DFT results

Calculations on monoclinic Zn4Se3S (Cm) with SevenNet-0 (machine-learned potential) yield a cell volume per atom of 22.8 A^3/atom.
Calculations on monoclinic GeSi3 (C2) with PET-MAD-S 1.6 (machine-learned potential) yield a cell volume per atom of 18.9 A^3/atom.
Calculations on trigonal Y3TiCd5Si6 (P31m) with PET-OMat-S (machine-learned potential) yield a cell volume per atom of 22.3 A^3/atom.
With SevenNet-l3i5 (machine-learned potential), we obtain for monoclinic NiPdPt4Ge3 (Pm) a cell volume per atom of 15.4 A^3/atom.
With MACE-MPA-0 (machine-learned potential), we obtain for Sr2RuPbO6 (C2/m) a cell volume per atom of 13.8 A^3/atom.
With GGA-PBEsol, we obtain for tetragonal Mg3ZnO4 (P4/mmm) a cell volume per atom of 9.4 A^3/atom.
With PET-MAD-S 1.6+D3(BJ) (machine-learned potential), we obtain for trigonal zinc diiodide (P-3m1) a cell volume per atom of 31.5 A^3/atom.
With MACE-MPA-0 (machine-learned potential), we obtain for trigonal InGaAlAs3 (P3m1) a cell volume per atom of 25.4 A^3/atom.
Calculations on monoclinic InGa2AlP4 (C2) with GGA-PBEsol yield a cell volume per atom of 21.4 A^3/atom.
In experiments on GaLaO3 (R-3c), the volume is 11.91 Å³/atom (diffraction). With MACE-MPA-0 (machine-learned potential), we obtain for rhombohedral GaLaO3 (R-3c) a cell volume per atom of 12.1 A^3/atom.
With PBE+D3(BJ), we obtain for monoclinic BiSbTe3 (C2/m) a cell volume per atom of 32.6 A^3/atom.
In the lab, AuSe (C2/m) shows a volume of 23.02 Å³/atom (diffraction). With LDA, we obtain for monoclinic gold monoselenide (C2/m) a cell volume per atom of 21.1 A^3/atom.
In the lab, YS (Fm-3m) shows a volume of 20.65 Å³/atom (diffraction). Calculations on rock-salt YS (Fm-3m) with LDA yield a cell volume per atom of 19.7 A^3/atom.
With vdW-DF-cx, we obtain for monoclinic Pb2BiSbS6 (C2/m) a cell volume per atom of 26.1 A^3/atom.
Calculations on Ru3Sb (Pm-3m) with MACE-MPA-0 (machine-learned potential) yield a cell volume per atom of 15.4 A^3/atom.
Calculations on monoclinic FeTi2S4 (C2/m) with SevenNet-0 (machine-learned potential) yield a cell volume per atom of 15.7 A^3/atom.
When NbN (Fm-3m) is measured, the volume is 10.52 Å³/atom (diffraction). Calculations on cubic niobium mononitride with GGA-PBE yield a cell volume per atom of 10.9 A^3/atom.
With PET-OMat-S (machine-learned potential), we obtain for monoclinic Cd6Te2S3Se (Cm) a cell volume per atom of 29.9 A^3/atom.
Calculations on monoclinic Sn3Ge3N8 (Pm) with GGA-PBEsol yield a cell volume per atom of 14.4 A^3/atom.
With PBEsol+D3, we obtain for rhombohedral CaCdSn2O6 (R3) a cell volume per atom of 13.0 A^3/atom.
With PET-OMAD-S (machine-learned potential), we obtain for tetragonal LaRu2As2 (I4/mmm) a cell volume per atom of 18.3 A^3/atom.
Calculations on Na3Cu2F5 (I4/mmm) with PET-MAD-S 1.6 (machine-learned potential) yield a cell volume per atom of 11.9 A^3/atom.
With PET-MAD-S 1.6 (machine-learned potential), we obtain for scheelite SrWO4 (I41/a) a cell volume per atom of 14.6 A^3/atom.
Calculations on TaMo2 (Fmmm) with GGA-PBEsol yield a cell volume per atom of 16.0 A^3/atom.
With r2SCAN+D3(BJ), we obtain for rhombohedral Zn2ScGa3O8 (R-3m) a cell volume per atom of 10.6 A^3/atom.
Calculations on cubic CaMg3F8 (Pm-3m) with GGA-PBEsol yield a cell volume per atom of 10.8 A^3/atom.
Calculations on rhombohedral Pd4Se7S (R3) with GGA-PBE yield a cell volume per atom of 20.2 A^3/atom.
With PET-MAD-S 1.6 (machine-learned potential), we obtain for PdAg3 (P-6m2) a cell volume per atom of 16.7 A^3/atom.
Calculations on monoclinic In2Al2GaAs4Sb (Cm) with PET-OMAD-S (machine-learned potential) yield a cell volume per atom of 26.1 A^3/atom.
When Pd (Fm-3m) is measured, the volume is 14.75 Å³/atom (diffraction). Calculations on face-centered cubic palladium with SCAN yield a cell volume per atom of 14.8 A^3/atom.
Calculations on orthorhombic W2Mo (Fmmm) with PET-OMAD-S (machine-learned potential) yield a cell volume per atom of 15.6 A^3/atom.
Calculations on tetragonal GeSi4C5 (I-4m2) with PET-OMat-S (machine-learned potential) yield a cell volume per atom of 10.8 A^3/atom.